Computed values

Task: estimate the r²SCAN result for MgZnGe (space group Pnma, No. 62).
Answer: unscreened Drude plasma energy 3.12 eV, smallest principal Drude plasma energy ħω_p 2.82 eV, lowest bulk plasmon energy 14.47 eV, solar-weighted absorptance of an optically thick sample 46 %, daylight transmittance of a 10 nm film 10 % and width of the hyperbolic region 0.00 eV

Task: estimate the r²SCAN result for IrTe₂ (iridium ditelluride) (space group C2/m, No. 12).
Answer: unscreened Drude plasma energy 2.10 eV, smallest principal Drude plasma energy ħω_p 1.27 eV, lowest bulk plasmon energy 20.26 eV, solar-weighted absorptance of an optically thick sample 53 %, daylight transmittance of a 10 nm film 21 % and width of the hyperbolic region 0.07 eV
Measurements on IrTe2 (P-3m1) find a plasma energy of 4.84 eV (single crystal, in the basal plane, 300 K, reflectance).

Q: What does r²SCAN give for AcNiSn2 (space group Cmcm)?
A: The unscreened Drude plasma energy is 3.99 eV, the smallest principal Drude plasma energy ħω_p is 3.31 eV, the lowest bulk plasmon energy is 12.64 eV, the solar-weighted absorptance of an optically thick sample is 48 %, the daylight transmittance of a 10 nm film is 28 % and the width of the hyperbolic region is 0.00 eV.

Q: What does r²SCAN give for Ca₄Ag₂Sn (space group R3̄m, No. 166)?
A: The unscreened Drude plasma energy is 3.16 eV, the smallest principal Drude plasma energy ħω_p is 3.06 eV, the lowest bulk plasmon energy is 10.51 eV, the −ε_1/ε_2 at 633 nm is 0.47, the solar-weighted absorptance of an optically thick sample is 41 % and the daylight transmittance of a 10 nm film is 35 %.

Task: estimate the r²SCAN result for MgTiNiZn (space group F-43m).
Answer: unscreened Drude plasma energy 3.29 eV, lowest bulk plasmon energy 14.09 eV, solar-weighted absorptance of an optically thick sample 43 %, daylight transmittance of a 10 nm film 23 % and interband ε_2 averaged over 800–2500 nm 45

Task: estimate the r²SCAN result for Sr₅Pd₂In (space group I4/mcm, No. 140).
Answer: unscreened Drude plasma energy 1.91 eV, lowest bulk plasmon energy 9.12 eV, −ε_1/ε_2 at 633 nm 0.35, solar-weighted absorptance of an optically thick sample 44 %, daylight transmittance of a 10 nm film 37 % and width of the hyperbolic region 0.00 eV

Q: What does r²SCAN give for FeCo₅In₄ (space group P4/mmm, No. 123)?
A: The unscreened Drude plasma energy is 4.12 eV, the smallest principal Drude plasma energy ħω_p is 2.93 eV, the lowest bulk plasmon energy is 13.28 eV, the solar-weighted absorptance of an optically thick sample is 47 %, the daylight transmittance of a 10 nm film is 22 % and the width of the hyperbolic region is 0.00 eV.

Task: estimate the r²SCAN result for HfPdPtZn (space group I4̄m2, No. 119).
Answer: unscreened Drude plasma energy 2.32 eV, smallest principal Drude plasma energy ħω_p 1.33 eV, lowest bulk plasmon energy 13.44 eV, solar-weighted absorptance of an optically thick sample 45 %, daylight transmittance of a 10 nm film 21 % and width of the hyperbolic region 0.00 eV

Q: What does r²SCAN give for TiRh₆Al (space group P4/mmm, No. 123)?
A: The unscreened Drude plasma energy is 4.64 eV, the smallest principal Drude plasma energy ħω_p is 4.57 eV, the lowest bulk plasmon energy is 21.57 eV, the −ε_1/ε_2 at 633 nm is 0.25, the solar-weighted absorptance of an optically thick sample is 31 % and the daylight transmittance of a 10 nm film is 12 %.

Q: What does r²SCAN give for Pd₆CuAg₂ (space group Fmmm, No. 69)?
A: The unscreened Drude plasma energy is 5.89 eV, the smallest principal Drude plasma energy ħω_p is 5.37 eV, the lowest bulk plasmon energy is 7.19 eV, the −ε_1/ε_2 at 633 nm is 0.65, the solar-weighted absorptance of an optically thick sample is 31 % and the daylight transmittance of a 10 nm film is 27 %.

Task: estimate the r²SCAN result for Cs₄TlPb₃F₁₂ (space group Im3̄m, No. 229).
Answer: unscreened Drude plasma energy 1.52 eV, lowest bulk plasmon energy 0.78 eV, interband absorption edge 1.07 eV, energy width of the transparent range above the plasmon 0.29 eV, solar-weighted absorptance of an optically thick sample 90 % and daylight transmittance of a 10 nm film 98 %

Task: estimate the r²SCAN result for La3Pt6Zn2 (space group Im-3m).
Answer: unscreened Drude plasma energy 2.68 eV, lowest bulk plasmon energy 12.35 eV, −ε_1/ε_2 at 633 nm 0.23, solar-weighted absorptance of an optically thick sample 45 %, daylight transmittance of a 10 nm film 29 % and interband ε_2 averaged over 800–2500 nm 39